WS2 in P63/mmc, #194, neutral tungsten-site vacancy, (0001)-oriented, in-plane biaxial strain of -1.5%, supercell size 24 atoms / PBE+D3(BJ) / average outward displacement of the defect's nearest neighbors: -0.019 angstrom / greatest distance moved by any host atom: 0.066 angstrom
WCrB8 in C2/m, #12, neutral boron-site vacancy (site 2 of 4), 30-atom supercell / GGA-PBEsol / electronic density of states near the Fermi level (within about 0.4 eV): 0.245 states/eV per atom
Ga3Al2P2As3 in R3m, (11-20) surface, 4.0 Å film / GGA-PBE / IP: 5.49 eV
ordered InSb0.5As0.5 in P-4m2, #115 / RPBE+D3 / volume per atom: 32.6 Å3/atom
WC-type VN in P-6m2, #187 / PET-OMat-S (machine-learned potential) / volume per atom: 8.6 Å3/atom [measured: VN (Fm-3m): volume = 8.82 Å³/atom (293 K, diffraction)]
ordered InTe0.5Se0.5 in R3m, #160, ultrathin sheet, 1-layer-thick film / PBE+D3(BJ) / cleavage energy E_cl: 0.32 J/m²
Ge (111) surface, 16.6 Å thick hydrogen-passivated film / HSE / calculated band-gap energy: 0.84 eV
CdTe, neutral cadmium-site vacancy, 32-atom supercell / DFT-LDA / average outward displacement of the defect's nearest neighbors: -0.321 angstrom / greatest distance moved by any host atom: 0.321 angstrom
ZrMoN2 (11-20) surface in P-6m2, #187, t_film = 9.0 Å / DFT-LDA (remark: doubtful: it includes the strain energy of another functional's geometry) / specific surface energy: 2.12 J/m²
In2AsP in P3m1, (11-20) surface, 8.4 Å film / r²SCAN / electron affinity χ: 3.86 eV
As2Se3, neutral selenium-site vacancy (site 1 of 3) in a sheet, 30-atom supercell / PBE0@PBE (remark: doubtful) / IP: 6.05 eV
Pt3S2Se4 in P3m1, #156 / GGA-PBEsol / electronic density of states near the Fermi level (within about 0.4 eV): 0.208 states/eV per atom
MgAl in P2/m, (001) surface, 22.7 Å film / GGA-PBE / WF: 3.35 eV
MnPdTe2 (10-10) surface in P-3m1, #164, t_film = 10.7 Å / GGA-PBEsol / magnetic moment: 0.90 μ_B/atom
InSc2N3 in P3m1, (11-20) surface, 6.9 Å film / optB88-vdW / IP: 4.34 eV
Sb4S3Te3 in P21/m / r²SCAN+D3(BJ) / mean Te NN distance: 2.865 angstrom